Simulation summary

Ti$_3$Ru [Fm-3m, No. 225]
functional: DFT-PBEsol
formation energy: -0.29 eV per atom

SnGeSeTe [R3m]
functional: PET-OMat-S (machine-learned potential)
formation energy: -0.26 eV per atom

V$_2$TiO$_5$ [Cmcm, No. 63]
functional: DFT-HSE06
remark: doubtful: it includes the strain energy of another functional's geometry
formation energy: -2.95 eV per atom

TiTaW2 [F-43m]
functional: RPA@r2SCAN
formation energy: 0.00 eV per atom

Co3Zn [P4/mmm]
functional: DFT-HSE06
formation energy: -0.12 eV per atom

Na2PdO2 [Cmc21]
functional: DFT-HSE06
formation energy: -1.14 eV per atom

TiW2Ga [P4/mmm]
functional: PET-OMat-S (machine-learned potential)
formation energy: -0.03 eV per atom

RhAl$_3$S$_6$ [R-3, No. 148]
functional: DFT-r2SCAN
formation energy: -1.03 eV per atom

Na2Cd2F4BrCl [I4mm]
functional: r2SCAN+D4
formation energy: -2.29 eV per atom

Cu$_2$ZnSnS$_2$Te$_2$ [Fmm2, No. 42]
functional: r2SCAN+rVV10
remark: doubtful: it includes the strain energy of another functional's geometry
formation energy: -0.38 eV per atom

SrCuInS$_3$ [Cmcm, No. 63]
functional: DFT-r2SCAN
formation energy: -1.19 eV per atom

alpha-TeO$_2$ [P4$_1$2$_1$2, No. 92]
functional: r2SCAN+D3(BJ)-ATM
remark: doubtful: it includes the strain energy of another functional's geometry
formation energy: -1.09 eV per atom
experiment: formation enthalpy = -322.7 kJ/mol

BaLaAu$_2$Sn$_2$ [P-3m1, No. 164]
functional: DFT-HSE06
remark: doubtful: it includes the strain energy of another functional's geometry
formation energy: -0.84 eV per atom

Be$_2$HgZnSe$_4$ [Cm, No. 8]
functional: SevenNet-l3i5 (machine-learned potential)
formation energy: -0.56 eV per atom

In$_4$NP$_2$Bi [Pmm2, No. 25]
functional: DFT-HSE06
formation energy: 0.04 eV per atom

Cu$_2$CdSnS$_2$Se$_2$ [C2, No. 5]
functional: DFT-HSE06
formation energy: -0.51 eV per atom